Simulation summary

r2SCAN gives Al2Ga2Se3S2 [Cm] a volume of 20.1 Å³/atom.
HISS predicts that KAuBr3(100) surface [C2/m] (t_film = 10.8 Å) has an ionization energy of 6.48 eV.
HSE06 predicts that a neutral vacant magnesium site (Vac_Mg) (next to 2 Ag, 9 Mg and 3 Rh) in Mg3RhAg [Cmcm] (cell size N_atoms = 30) has a density of states within about 0.4 eV of the Fermi level of 0.341 states/eV per atom.
Experimentally, Fe (Im-3m) has a saturation moment per atom of 2.2 μB (bcc). LDA predicts that bcc Fe [Im-3m] has a net moment of 2.01 μB/atom.
r2SCAN gives antimony-site lead (Pb_Sb) in IrSbTe [P2_13] (1-in-8 replacement) a substitution energy of 1.33 eV.
MS2 predicts that a 2D sheet of Nb2Mo2O11 [R-3m] (1 layer thick) (remark: doubtful) has a hole mass (harmonic mean over directions) of 1.520 m_e.
r2SCAN gives CsRh2As2 [I4/mmm] an energy of formation of -0.74 eV/atom.
r²SCAN+SOC gives a neutral C vacancy (next to 1 Hf and 5 Ti) in HfTi3C2Si2 [Pm] (32-atom cell, from the pure elements) (remark: doubtful: it includes the strain energy of another functional's geometry) a defect formation energy of 2.72 eV.
r²SCAN+rVV10+SOC predicts that Pb2Sn2SeTe3(100) surface [C2/m] (t_film = 21.8 Å) has an ionization energy of 4.70 eV.
r2SCAN predicts that CaHf2Ir2(100) surface [I4/mmm] (t_film = 4.4 Å) has a mean distance to the nearest neighbour of 2.580 Å, a distance between the film's outermost nuclei of 2.311 Å and a shortest distance between two atoms of 2.460 Å.
r2SCAN gives CaY5Ru4 [P4/mmm] an energy of formation of -0.29 eV/atom.
r2SCAN predicts that a neutral vacant titanium site (Vac_Ti) (7-fold site) in Ti5Te8 [C2/m] (cell size N_atoms = 26) has a density of states within about 0.4 eV of the Fermi level of 0.618 states/eV per atom.
MACE-MPA-0 (machine-learned potential) predicts that ordered Cr3Sn0.75Si0.25 [Fm-3] has a volume of 13.1 Å³/atom.
PBEsol predicts that the (100) surface of CoSi [Pnma] (10.6 Å film) has a density of states within about 0.2 eV of the Fermi level of 0.680 states/eV per atom, a spin polarisation near the Fermi level of -17.14 % and a largest spin moment on one atom of 0.692 μB.
PBEsol gives indium-site magnesium (Mg_In) (next to 2 As and 2 P) in In2Ga4P3As3 [P1] (1-in-4 replacement) (remark: doubtful) a substitution energy of -0.15 eV.
HSE06 gives a neutral vacant arsenic site (Vac_As) (next to 6 Fe and 3 Ni) in FeNiAs [P31m] (27-atom cell, chemical potentials of the pure elements) (remark: not the ground state; doubtful: it includes the strain energy of another functional's geometry) a defect formation energy of 1.96 eV.
r2SCAN predicts that sulfur-site arsenic (As_S) (site 1 of 3) in monoclinic Ga2S3 [Cc] (1-in-24 replacement) has a net spin moment of the cell of 1 μB and a largest spin moment on one atom of 0.399 μB.
mBEEF gives niobium-site magnesium (Mg_Nb) in A15 Nb3Ge [Pm-3n] (Mg doping level: 8.33%) a density of states within about 0.4 eV of the Fermi level of 0.799 states/eV per atom.
mBEEF gives a neutral molybdenum interstitial (Mo_i) in WMo3S6Te2 [P-6m2] (cell size N_atoms = 36) (remark: doubtful: the cells may differ in a second way, such as a distortion that only some of them made, so their differences needn't come from the stated change) a net spin moment of the cell of 0.291 μB and a largest spin moment on one atom of 0.111 μB.
LDA gives Bi2Ti2O7(110) surface [C2/m] (t_film = 16.7 Å) an electron affinity of 3.99 eV.
r2SCAN gives Ti2CoIr3 [R-3m] a density of states within about 0.4 eV of the Fermi level of 1.251 states/eV per atom.
LDA predicts that PtGaGe(110) surface [F-43m] (t_film = 6.3 Å) (remark: doubtful: it includes the strain energy of another functional's geometry) has a surface energy of 1.24 J/m2.
vdW-DF2 predicts that Y3Fe2B2N3(100) surface [I4/mmm] (t_film = 6.8 Å) has a net moment of 0.27 μB/atom.
In experiments on Y2O3 (Ia-3), the volume is 14.91 Å³/atom (diffraction). HSE06 gives Y2O3 [R-3c] a volume of 14.5 Å³/atom.